Simulation summary

Formula, Symmetry, Functional, Remark, Result, measured
PdCr₂O₄, No. 2, r²SCAN, -, largest atomic moment 2.34 μB; magnetisation 0.00 T; lead of parallel spins over the best other order -48.3 meV per magnetic atom, -
FeVMoO₇, No. 9, PBE, -, largest atomic moment 3.42 μB; magnetisation 0.00 T; lead of parallel spins over the best other order -29 meV per magnetic atom, "FeVMoO7 (P-1): ordered moment = 4 μB (for Fe, at 4 K, by neutron diffraction)"
CrOI, No. 59, PBE, -, largest atomic moment 2.38 μB; magnetisation 0.00 T; lead of parallel spins over the best other order -18 meV per magnetic atom, -
K₃GdF₆, No. 11, r2SCAN+rVV10, the magnetic order is undecided, largest atomic moment 6.83 μB; magnetisation 0.52 T; lead of parallel spins over the best other order 0.0 meV per magnetic atom, -
KInCr2F6, I422, r2SCAN+U, -, largest atomic moment 3.10 μB; magnetisation 0.00 T; lead of parallel spins over the best other order -3 meV per magnetic atom, -
NpGeTe, No. 139, r2SCAN+rVV10, -, largest atomic moment 3.52 μB; magnetisation 0.00 T; size of the spin polarisation at Fermi level 0.0 %, -
CrF₂ (chromium(II) fluoride), No. 14, r2SCAN+U+rVV10, -, largest atomic moment 3.12 μB; magnetisation 1.28 T; lead of parallel spins over the best other order 5 meV per magnetic atom, "CrF2 (distorted rutile, P21/c): ordered moment = 3.96 μB (for Cr)"
VCoSbAs, P3m1, r²SCAN, -, largest atomic moment 1.85 μB; magnetisation 0.00 T; size of the spin polarisation at Fermi level 0.0 %; lead of parallel spins over the best other order -31.6 meV per magnetic atom, -
Mn₂IrGe, No. 123, r²SCAN, -, largest atomic moment 3.69 μB; magnetisation 0.00 T; size of the spin polarisation at Fermi level 0.0 %; lead of parallel spins over the best other order -120 meV per magnetic atom, -
PbNi2F6, R32, r²SCAN, -, largest atomic moment 1.68 μB; magnetisation 0.00 T; lead of parallel spins over the best other order -99 meV per magnetic atom, -
FeAl₃O₆, No. 148, r2SCAN+U, the magnetic order is undecided, largest atomic moment 3.94 μB; magnetisation 0.65 T; lead of parallel spins over the best other order -0.1 meV per magnetic atom, -
CaMn2F6, P-3m1, r2SCAN+U, -, largest atomic moment 4.36 μB; magnetisation 0.00 T; lead of parallel spins over the best other order -5 meV per magnetic atom, -
monoclinic europium oxyhydroxide, -, r2SCAN+rVV10, the magnetic order is undecided, largest atomic moment 5.95 μB; magnetisation 0.00 T; lead of parallel spins over the best other order 0.0 meV per magnetic atom, -
CaMn₂O₄, No. 70, HSE06, -, largest atomic moment 3.27 μB; magnetisation 0.00 T; lead of parallel spins over the best other order -58 meV per magnetic atom, "CaMn2O4 (orthorhombic, Pbcm): ordered moment = 3.6 μB (for Mn, 4.2 K)"
VFe₂B₂, No. 25, r²SCAN, the magnetic order is undecided, largest atomic moment 2.78 μB; magnetisation 0.00 T; size of the spin polarisation at Fermi level 0.0 %; lead of parallel spins over the best other order -2 meV per magnetic atom, -
Fe₃AlO₆, No. 146, r²SCAN, -, largest atomic moment 3.80 μB; magnetisation 0.60 T; lead of parallel spins over the best other order -262 meV per magnetic atom, -
wolframite-type iron tungstate, -, PBE, -, largest atomic moment 3.31 μB; magnetisation 0.00 T; lead of parallel spins over the best other order -14.7 meV per magnetic atom, "ordered moment = 4.75 μB (for Fe, at 30 K, by neutron diffraction, on a powder)"
Ag₃Fe₅O₉, No. 8, r²SCAN, -, largest atomic moment 3.86 μB; magnetisation 0.28 T; lead of parallel spins over the best other order -147 meV per magnetic atom, -
Cs₂FeGaS₄, No. 12, r²SCAN, -, largest atomic moment 3.42 μB; magnetisation 0.00 T, -
SrGdPt₈B₂, No. 191, r²SCAN, -, largest atomic moment 7.04 μB; magnetisation 0.42 T; size of the spin polarisation at Fermi level 4 %; lead of parallel spins over the best other order 0.0 meV per magnetic atom, -
Sr₂MnCrO₆, No. 2, r²SCAN, -, largest atomic moment 2.32 μB; magnetisation 0.00 T; lead of parallel spins over the best other order -75 meV per magnetic atom, -
γ-manganese(II) sulfide, -, r2SCAN+rVV10, -, largest atomic moment 4.11 μB; magnetisation 0.00 T; lead of parallel spins over the best other order -188 meV per magnetic atom, "ordered moment = 5 μB (wurtzite, for Mn)"
Lu₃Y₁₂Ni₂, No. 139, r²SCAN, -, largest atomic moment 0.53 μB; magnetisation 0.01 T; size of the spin polarisation at Fermi level 6 %; lead of parallel spins over the best other order -75 meV per magnetic atom, -
A-site-ordered perovskite Cu₃Mn₄ThO₁₂, -, r²SCAN, -, largest atomic moment 2.95 μB; magnetisation 0.65 T; size of the spin polarisation at Fermi level 100 %, "saturation moment per atom = 0.645 μB (distorted perovskite, NaMn7O12 type, 4.2 K, magnetisation isotherms)"